As measured, unstrained GaAs (zincblende, F-43m) has a band gap of 1.42 eV (297 K, earlier measurement quoted from literature). When gallium arsenide (GaAs) (under uniaxial strain of +3.6% in the [111] direction) is calculated with LDA (remark: doubtful: the gap is so narrow that the bands may be crossed or inverted), the calculated minimum direct band gap is 0.128 eV.
We ran HSE on LaCu2BiO2Se2 in P4mm (+1% equibiaxial strain in (100)) and found that its calculated minimum direct band gap is 0.963 eV, its strain energy per atom is 1.606 meV/atom and its mean biaxial stress (tension positive) is 1.428 GPa.
We ran evGW0@PBEsol on CdZn3S2Se2 in Amm2 and found that its calculated minimum direct band gap is 2.241 eV.
Experimentally, unstrained WS2 (3R, R3m) has a smallest direct gap of 2.06 eV (77 K, A exciton transition energy, exciton binding not added). When rhombohedral tungsten disulfide (shear strain of +1.5% between the [1-100] and [11-20] directions) is calculated with r2SCAN+D3(BJ), the calculated minimum direct band gap is 1.962 eV.